Simulation summary

Q: What does r2SCAN+rVV10 give for Y2OBr2 (P-3m1)?
A: The calculated band-gap energy is 0.00 eV.

Task: estimate the r²SCAN result for hafnium zirconium nickel antimonide (HfZr2Ni4Sb4) (I-42m).
Answer: total magnetic moment per atom 0.00 μB per atom

Q: What does r²SCAN give for the Gd-Cu-Zn compound GdCu2Zn (P6_3/mmc)?
A: The volume per atom is 17.4 Å³/atom.

Task: estimate the HSE06 (on a learned potential's structures, which DFT didn't relax again where its forces were small, with any size correction from that potential's own relaxations, and in HSE06's lattice) result for ilmenite-type MnSnO3 (R-3).
Answer: HSE06 migration barrier of interstitial Cu along the lowest-energy path 0.588 eV

Q: What does r2SCAN+rVV10 give for Ag24OsP7Te32 (P1)?
A: The total magnetic moment per atom is 0.05 μB per atom.

Task: estimate the r2SCAN+rVV10 result for a (100)-oriented surface of yttrium scandium oxide (Y2Sc2O) (P4/mmm).
Answer: surface energy σ 1.23 J/m²

Task: estimate the r²SCAN result for a (010)-oriented surface of barium magnesium oxide (Ba2MgO3) (C2/c).
Answer: VBM depth below vacuum 2.93 eV

Task: estimate the r²SCAN result for the Nd-Mn compound NdMn12 (I-4m2) (remark: 4f moments left out; the magnetic order is undecided).
Answer: maximum local moment m_max 3.82 Bohr magnetons, spontaneous magnetization 0.00 T and abs((N_↑ − N_↓)/(N_↑ + N_↓)) at E_F 0.00 %

Q: What does r2SCAN+rVV10 give for lanthanum gallium zirconium oxide (La3Ga5ZrO14) (P321)?
A: The calculated band-gap energy is 4.52 eV.

Q: What does GGA-PBEsol give for hafnium sulfide (Hf2S) (P6_3/mmc)?
A: The volume per atom is 18.9 Å³/atom.

Q: What does r2SCAN+rVV10, with faces that a learned potential relaxed and DFT didn't give for Sc2InS (P63/mmc) (face: (0 0 1))?
A: The E_form of a 5 nm particle from MLFF-relaxed slabs not re-relaxed in DFT is -1.140 eV atom⁻¹.

Q: What does r²SCAN give for Ba15CaO4F24 (010) (Cm)?
A: The surface energy σ is 0.46 J/m².

Q: What does a calculation of effective masses (r2SCAN on HSE06's structure, without spin-orbit coupling) give for barium indium oxide (Ba3In2O6) (I4/mmm)?
A: The absolute CBM offset between spin channels is 0.00 eV, the vertical energy gap from the conduction band edge to the next band up is 1.62 eV, the smallest energy separation to the next band among states near the valence band maximum is 0.01 eV, the effective hole mass m_h* along the direction of smallest mass is 0.68 m_e, the splitting between the spin-up and spin-down valence band maxima is 0.00 eV and the VB1–VB2 splitting at the VBM is 0.03 eV.

Task: estimate the r²SCAN result for strontium ytterbium zirconium oxide (Sr23YbZr4O32) (Cmmm).
Answer: total magnetic moment per atom 0.00 μB per atom

Task: estimate the r2SCAN+rVV10 result for the (201) surface of PtSbI (P42/mmc).
Answer: surface energy σ 0.51 J/m²

Q: What does r²SCAN give for a neutral O vacancy in Sc2IrO6 (P321)?
A: The vacancy-induced Δμ_tot is 0.11 Bohr magnetons.

Task: estimate the r2SCAN+U result for MgNiGe2O6 (C2/c).
Answer: crystal density 4.98 g/cm³ and energy relative to competing phases 13 meV per atom

Task: estimate the r2SCAN+rVV10 result for hafnium titanium nitride (Hf2Ti2N3) (C2/m).
Answer: volume per atom 11.9 Å³/atom

Q: What does HSE give for lithium tungsten oxide (Li4WO5) (P-1)?
A: The calculated minimum direct energy gap is 5.20 eV, the calculated E_g (with SOC) is 5.11 eV, the crystal density is 5.46 g/cm³ and the energy relative to competing phases is -29 meV per atom.
When it is measured, the band gap is 4.12 eV (powder, UV-Vis diffuse reflectance) and the optical gap is 4.12 eV (powder, absorption onset in UV-Vis diffuse reflectance).

Q: What does r²SCAN give for interstitial B in Sn2GeSi (I-42d)?
A: The relaxation volume of one B interstitial is 22.6 Å^3 and the difference in total cell magnetic moment (with minus without one interstitial B atom) is 0.00 Bohr magnetons.

Q: What does r²SCAN give for the Ca-Ir compound Ca13Ir2 (P-1)?
A: The incompressibility is 19 GPa.

Task: estimate the r²SCAN result for Zr8Ge7TcO32 (C2).
Answer: formation energy per atom -2.76 eV atom⁻¹

Q: What does r²SCAN give for vanadium oxide (V6O13) (C2/m)?
A: The crystal density is 3.95 g/cm³, the energy relative to competing phases is -11 meV per atom, the cohesive energy is 6.01 eV atom⁻¹ and the density of states at the Fermi level is 0.23 per eV per atom.
In experiments on it, the density is 3.92 g/cm³.

Q: What does HSE give for lanthanum bismuth oxide (LaBiO3) (R3c)?
A: The calculated minimum direct energy gap is 4.50 eV.

Task: estimate the a hydrogen-like model (on r2SCAN's band mass) result for the Mn_i defect in zinc blende SiC (remark: a hydrogen-like estimate).
Answer: donor level below the CBM 0.04 eV

Task: estimate the r²SCAN result for the neutral V_N defect in magnesium bismuth nitride (Mg2BiN) (Cmcm).
Answer: vacancy-induced Δμ_tot 0.00 Bohr magnetons

Q: What does r²SCAN give for zinc manganese sulfide (ZnMn4S8) (R-3m)?
A: The volume per atom is 18.7 Å³/atom.

Q: What does GGA-PBEsol give for the (0001) surface of α-Ta2C (P-3m1)?
A: The workfunction is 4.89 eV.

Task: estimate the LDA result for a (110)-oriented surface of tungsten silicide (W5Si3) (I4/mcm).
Answer: surface energy σ 2.60 J/m²

Q: What does r²SCAN give for the (33-61) surface of Ba2NiSi3 (P-62m) (no spin)?
A: The surface energy σ is 0.84 J/m².

Q: What does r2SCAN+rVV10 give for a (101)-oriented surface of Zr-Al compound Zr2Al3 (Fdd2)?
A: The surface energy σ is 2.05 J/m².

Task: estimate the r²SCAN result for L10 TiGa (P4/mmm).
Answer: crystal elongation from the Wulff construction 1.28, flatness of the equilibrium crystal shape 1, area fraction of the dominant facet family in the Wulff shape 47 %, weighted surface energy of the Wulff shape 1.74 J/m², formation energy at a particle size of 5 nm -0.312 eV atom⁻¹ and degree of sphericity of the equilibrium crystal habit 0.93